Crystal  Space group  Case  Functional  Calculated minimum direct band gap [eV]  measured
Bi2Te2Se  R-3m, No. 166  -1.5% biaxial strain in the (0001) plane  r2SCAN+rVV10  0.384  unstrained Bi2Te2Se (kawazulite, rhombohedral tetradymite-type, R-3m): band gap = 0.28 eV (295 K, infrared transmission)
In4Te2SeS  P3m1, No. 156  -  HSE06@PBE  0.347  -
BiSbS3  R3m, No. 160  -  GW (G0W0 from PBE)  0.625  -
sinoite (Si2N2O)  -  at 10 GPa  HSE06  7.399  -
GaN  -  -  GW (G0W0 from PBE)  2.905  band gap = 3.39 eV (300 K)
In4TeSeS2  -  ultrathin sheet, +2% uniaxial strain in its plane, at right angles to a shortest lattice vector, other dimensions held  PBEsol  1.311  -
GaScN2  P3m1, No. 156  -  GW (G0W0 from PBEsol)  3.027  -
Cs2SiTe4  P-1, No. 2  -  r2SCAN0  2.842  -
Sn4SSe7  C2, No. 5  on the lattice of Ge4SSe7  LDA  0.682  -
HgCd2Mg2S5  R3m, No. 160  -  PBE+D3(BJ)  0.949  -
double perovskite LiBa2ReO6  Fm-3m  -  r²SCAN  2.353  -
TaNbSb2O10  Pm  -  vdW-DF-C09  1.378  -
CdRbGeAs2  P-1, No. 2  -3.6% uniaxial strain along [100]  HSE06@PBE  1.361  -
SnSiO4  F-43m  -  GW (G0W0 from PBEsol)  5.904  -
Pb2TiSnO6  P4mm  -  PBE0  4.059  -
alpha-PbO2-type TiO2  -  +0.5% uniaxial strain along [001]  LDA  2.620  unstrained TiO2 (anatase, I41/amd): smallest direct gap = 3.98 eV (experiment quoted from earlier work)
2H-AlP  -  -  HSE06@PBE  3.284  AlP (F-43m): smallest direct gap = 3.56 eV (300 K)
PdPtS4  -  ultrathin sheet, +3% biaxial strain in its plane  PBE0@PBE  2.209  -
Sc2YLaO6  P4/mmm, No. 123  -  HSE03  3.773  -
galena (PbS)  Fm-3m  started as R3m  PW91  0.311  smallest direct gap = 0.41 eV (rocksalt, 300 K, direct)
Pb2Mg2SeTe3  Fmm2, No. 42  -  GLLB-SC  2.152  -
Ga2Sc3N5  I4/mmm, No. 139  on the lattice of Sc3In2N5  PBE  0.263  -
fluorite-type SiO2  Fm-3m  -  HSE06@PBE  3.581  SiO2 (P42/mnm): optical gap = 8.75 eV (single crystal, 290 K, optical absorption threshold)
La5YO9  P3m1  -  PBE  3.902  -